DFT results

1. CuAg3Hg2Si2S8 (P1, no. 1), at 1.5 GPa: BEEF-vdW calculated lowest direct band-gap energy E_dir 0.681 eV
2. K3RbCdP2 (R3m, no. 160): rSCAN directionally averaged hole effective mass (harmonic mean) 2.377 mₑ
3. NaAs3O4I2 (Amm2), at 2 GPa: PBEsol+D3(BJ) CBM effective mass 0.26 mₑ
4. Sn6Si3C (I-4m2, no. 119), at 1 GPa: LAK (remark: doubtful) density of states N(E) averaged over approximately E_F ± 0.2 eV 0.181 states/eV per atom
5. Zn4SSe2Te (P-4m2): DFT-LDA (remark: doubtful: it includes the strain energy of another functional's geometry) ΔE_f -0.63 eV atom⁻¹
6. TiMnCo2 (P4/mmm, no. 123): DFT-LDA ΔE_f -0.23 eV atom⁻¹
7. AlPTe2Se2 (P1, no. 1): GGA-PBEsol bulk modulus K 21 GPa
8. Mg4Zn3Se5Te2 (R3m, no. 160): GGA-PBEsol volume 20.8 Å³ per atom
9. hexagonal LiO (P63/mmc), -4.5% biaxial strain in the (10-10) plane: QSGW calculated band gap 7.73 eV; vs observed: unstrained LiO (P63/mmc): optical gap 3.0 eV (powder, 295 K, UV/Vis diffuse reflectance)
10. CrFeH (Pmma, no. 51), +1.5% biaxial strain in the (100) plane, other dimensions held: r2SCAN meta-GGA (remark: doubtful) strain energy 7.270 meV atom⁻¹
11. Ba2Pd6GaAs (R-3m, no. 166): r²SCAN+rVV10 volume 21.6 Å³ per atom
12. S (P3221, no. 154), +4.5% biaxial strain in the (11-20) plane: HSE06+D3 lattice constant a 8.254 Å, lattice parameter c 4.521 Å, ρ 1.863 g/cm3, mean nearest-neighbour distance 2.063 Å, shortest S–X distance (X in the first shell) 2.061 Å, distance from S to its farthest first-shell neighbor 2.066 Å; vs observed: unstrained S (S8 molecular solid, Fddd): density 2.07 g/cm³ (298 K)
13. FeCo8 (I4/mmm), -1.6% uniaxial strain along [100]: r2SCAN meta-GGA net magnetic moment μ 1.89 μ_B/atom
14. KAsNb2O6 (Amm2, no. 38), at 6 GPa: GGA-PBEsol volume 12.6 Å³ per atom
15. Mg2Pt4B (Cmmm, no. 65): PET-OMAD-S (machine-learned potential) volume 14.7 Å³ per atom
16. CuAl2PSe2 (I-4m2, no. 119): GGA-PBEsol (remark: without LO-TO splitting) highest-frequency Γ mode without LO–TO splitting 431 cm⁻¹